Computed values

## NaFeF4 (C2/c)
r2SCAN+U results
max. atomic moment: 3.99 μ_B
magnetisation μ_0M: 0.00 T
magnetic energy difference ΔE = E_other − E_FM (lowest-energy other order): -6.4 meV per magnetic atom

## rhombohedral CoTcF6 (R-3)
DFT-r2SCAN results
max. atomic moment: 2.59 μ_B
magnetisation μ_0M: 0.00 T
magnetic energy difference ΔE = E_other − E_FM (lowest-energy other order): -40.1 meV per magnetic atom

## Zr5MnTl3 (P63/mcm)
DFT-r2SCAN results
max. atomic moment: 4.19 μ_B
magnetisation μ_0M: 0.00 T
abs(P(E_F)): 0.0 %
magnetic energy difference ΔE = E_other − E_FM (lowest-energy other order): -95 meV per magnetic atom

## monoclinic LiCoFeO3 (C2/c)
r2SCAN+U results
max. atomic moment: 3.96 μ_B
magnetisation μ_0M: 0.00 T
magnetic energy difference ΔE = E_other − E_FM (lowest-energy other order): -88 meV per magnetic atom

## LiNi2AlO4 (I4/mmm)
r2SCAN+U results
max. atomic moment: 1.64 μ_B
magnetisation μ_0M: 0.00 T
magnetic energy difference ΔE = E_other − E_FM (lowest-energy other order): -115.7 meV per magnetic atom

## rhombohedral K2Mn2Fe8TiO17 (R-3m)
r2SCAN+U results
max. atomic moment: 3.96 μ_B
magnetisation μ_0M: 0.00 T
magnetic energy difference ΔE = E_other − E_FM (lowest-energy other order): -187 meV per magnetic atom

## O'3-NaNiO2 (C2/m)
r2SCAN+rVV10 results
remark: the magnetic order is undecided
max. atomic moment: 0.83 μ_B
magnetisation μ_0M: 0.30 T
magnetic energy difference ΔE = E_other − E_FM (lowest-energy other order): 0.0 meV per magnetic atom
expt.: ordered moment = 1 μB (monoclinic Jahn-Teller distorted layered structure, powder, for Ni, neutron diffraction)

## CrTeO3 (Pnma)
r2SCAN+U results
max. atomic moment: 3.04 μ_B
magnetisation μ_0M: 0.00 T
magnetic energy difference ΔE = E_other − E_FM (lowest-energy other order): -10 meV per magnetic atom

## K2LiCoF6 (C2/m)
r2SCAN+U results
max. atomic moment: 3.16 μ_B
magnetisation μ_0M: 0.00 T
magnetic energy difference ΔE = E_other − E_FM (lowest-energy other order): -1 meV per magnetic atom

## NiTc2O8 (P-3m1)
r2SCAN+U results
remark: the magnetic order is undecided
max. atomic moment: 1.71 μ_B
magnetisation μ_0M: 0.13 T
magnetic energy difference ΔE = E_other − E_FM (lowest-energy other order): 0.0 meV per magnetic atom

## hexagonal BeTaN2 (P63mc)
DFT-r2SCAN results
max. atomic moment: 0.22 μ_B
magnetisation μ_0M: 0.23 T
abs(P(E_F)): 83 %
magnetic energy difference ΔE = E_other − E_FM (lowest-energy other order): 0.4 meV per magnetic atom

## monoclinic NaGdCuI5 (C2)
DFT-r2SCAN results
max. atomic moment: 7.00 μ_B
magnetisation μ_0M: 0.27 T
magnetic energy difference ΔE = E_other − E_FM (lowest-energy other order): 0.0 meV per magnetic atom

## CoMnF8 (P-1)
DFT-r2SCAN results
max. atomic moment: 2.32 μ_B
magnetisation μ_0M: 0.59 T
magnetic energy difference ΔE = E_other − E_FM (lowest-energy other order): 1 meV per magnetic atom

## Th4Mn6Ge4C3 (C2/m)
DFT-r2SCAN results
max. atomic moment: 2.96 μ_B
magnetisation μ_0M: 0.00 T
abs(P(E_F)): 0.0 %
magnetic energy difference ΔE = E_other − E_FM (lowest-energy other order): -236 meV per magnetic atom

## CuFe3O5F (Pc)
DFT-r2SCAN results
max. atomic moment: 3.73 μ_B
magnetisation μ_0M: 0.00 T
magnetic energy difference ΔE = E_other − E_FM (lowest-energy other order): -207 meV per magnetic atom

## rhombohedral NaMn2AsO6 (R3)
DFT-r2SCAN results
max. atomic moment: 4.06 μ_B
magnetisation μ_0M: 0.22 T
magnetic energy difference ΔE = E_other − E_FM (lowest-energy other order): -43 meV per magnetic atom

## Hg2FeWO6 (P-1)
r2SCAN+U results
max. atomic moment: 3.98 μ_B
magnetisation μ_0M: 0.00 T
magnetic energy difference ΔE = E_other − E_FM (lowest-energy other order): -24 meV per magnetic atom

## Fe2NiIrPt (Cm)
DFT-r2SCAN results
max. atomic moment: 3.25 μ_B
magnetisation μ_0M: 1.43 T
abs(P(E_F)): 33 %
magnetic energy difference ΔE = E_other − E_FM (lowest-energy other order): 33.7 meV per magnetic atom

## hexagonal Ce2AsO2 (P63/mmc)
DFT-r2SCAN results
max. atomic moment: 0.56 μ_B
magnetisation μ_0M: 0.00 T
abs(P(E_F)): 0.0 %
magnetic energy difference ΔE = E_other − E_FM (lowest-energy other order): -3 meV per magnetic atom

## monoclinic NiSnO2(OH)2 (P21)
DFT (LDA) results
max. atomic moment: 1.40 μ_B
magnetisation μ_0M: 0.00 T
magnetic energy difference ΔE = E_other − E_FM (lowest-energy other order): -70 meV per magnetic atom

## monoclinic Co2O(AsO4) (C2/c)
r2SCAN+U results
max. atomic moment: 2.92 μ_B
magnetisation μ_0M: 0.00 T
magnetic energy difference ΔE = E_other − E_FM (lowest-energy other order): -104 meV per magnetic atom

## La2CoMnO6 (Pmma)
DFT-r2SCAN results
max. atomic moment: 2.82 μ_B
magnetisation μ_0M: 0.60 T
abs(P(E_F)): 98 %
expt.: La2CoMnO6 (P21/c): saturation moment per atom = 0.568 μB (powder, 5 K, vibrating-sample magnetometry at 5 T)

## tetragonal FeMoF6 (P4/m)
r2SCAN+U results
max. atomic moment: 4.06 μ_B
magnetisation μ_0M: 0.00 T
magnetic energy difference ΔE = E_other − E_FM (lowest-energy other order): -102 meV per magnetic atom

## monoclinic K2FeVBr6 (P21/c)
r2SCAN+U results
max. atomic moment: 3.65 μ_B
magnetisation μ_0M: 0.29 T
magnetic energy difference ΔE = E_other − E_FM (lowest-energy other order): 1 meV per magnetic atom

## rhombohedral SrLaFe2O6 (R-3)
r2SCAN+U results
max. atomic moment: 3.89 μ_B
magnetisation μ_0M: 0.40 T
abs(P(E_F)): 100 %
magnetic energy difference ΔE = E_other − E_FM (lowest-energy other order): -49 meV per magnetic atom

## rhombohedral Zn2FeAl3O8 (R-3m)
r2SCAN+U results
max. atomic moment: 4.00 μ_B
magnetisation μ_0M: 0.00 T
magnetic energy difference ΔE = E_other − E_FM (lowest-energy other order): -14 meV per magnetic atom

## triclinic LiCoBO3 (P-1)
r2SCAN+U results
max. atomic moment: 2.53 μ_B
magnetisation μ_0M: 0.00 T
magnetic energy difference ΔE = E_other − E_FM (lowest-energy other order): -3 meV per magnetic atom

## monoclinic Ac2NiCoO6 (P21/c)
r2SCAN+U results
max. atomic moment: 2.79 μ_B
magnetisation μ_0M: 0.48 T

## Y3Ge2 (P4/mbm)
DFT-r2SCAN results
max. atomic moment: 0.11 μ_B
magnetisation μ_0M: 0.06 T
abs(P(E_F)): 1 %
magnetic energy difference ΔE = E_other − E_FM (lowest-energy other order): 4 meV per magnetic atom

## monoclinic AgMnO2 (C2/m)
r2SCAN+U results
max. atomic moment: 3.35 μ_B
magnetisation μ_0M: 0.00 T
magnetic energy difference ΔE = E_other − E_FM (lowest-energy other order): -30.9 meV per magnetic atom

## monoclinic Li6Mn5O12 (C2/m)
r2SCAN+U results
max. atomic moment: 3.31 μ_B
magnetisation μ_0M: 0.00 T
magnetic energy difference ΔE = E_other − E_FM (lowest-energy other order): -22.4 meV per magnetic atom

## PbEu2I6 (P42/m)
DFT-r2SCAN results
max. atomic moment: 6.94 μ_B
magnetisation μ_0M: 0.28 T
magnetic energy difference ΔE = E_other − E_FM (lowest-energy other order): 0.0 meV per magnetic atom